DFT results

In2Sc2Al3N7 [I4/mmm], -1.5% isotropic strain within the (001) plane; r²SCAN; mean atomic volume: 10.5 Å3/atom
Heusler AlCo2Ti [Fm-3m], uniaxial strain ε = +3% along [001]; HSE (remark: doubtful); net magnetization: 0.25 μB per atom; vs observed: unstrained AlCo2Ti (L2_1 Heusler, Fm-3m): saturation moment per atom 0.185 μB
HgLiFrS2 [I-4m2]; r2SCAN0; absorption edge at α = 10 μm⁻¹: 3.735 eV; reflectivity at 589 nm: 14.74 %; refractive index at 589 nm: 2.247; absorption index k at 589 nm: 0.000; refractive index at 193 nm: 2.390; absorption index k at 193 nm: 0.599
KS3 [C2]; GGA-PBEsol; reciprocal of the direction-averaged inverse hole effective mass: 1.677 m0
MoO3 (molybdic oxide) [Cmcm], uniaxial strain ε = -2% along [100]; r2SCAN+rVV10; energy relative to the unstrained structure: 7.209 meV/atom; tension-positive uniaxial stress: -9.038 GPa
Hg3PbSTe3 [Pmm2]; PET-OMAD-S (machine-learned potential) (remark: without LO-TO splitting); ω_max(Γ): 214 1/cm
Ti2CaSrN4 [P4mm]; r²SCAN; calculated smallest direct gap: 1.174 eV
Ni2Pd [P-3m1]; GGA-PBEsol; theoretical density: 10.32 g/cc; mean NN distance: 2.475 Å; length of lattice vector a: 2.597 Å; unit-cell edge length c: 6.162 Å; mean bond length between the Pd site and its 12 nearest neighbours: 2.603 Å
Cd5S2Se2Te [P1], Cm site ordering, fraction of unlike pairs = 58%; GGA-PBEsol; theoretical density: 6.816 g/cc; mean NN distance: 2.698 Å
IrCuS4 [P2/m]; PBE0; calculated VBM–CBM gap: 1.17 eV
Pt2K2RbCsTe4 [C2], -1% isotropic strain within the (010) plane; PET-OMat-S (machine-learned potential); mean atomic volume: 35.5 Å3/atom
Ti5Te4 [I4/m], uniaxial strain ε = -2% along [110]; r²SCAN; mean atomic volume: 21.5 Å3/atom; vs observed: unstrained Ti5Te4 (I4/m): volume 21.65 Å³/atom (diffraction)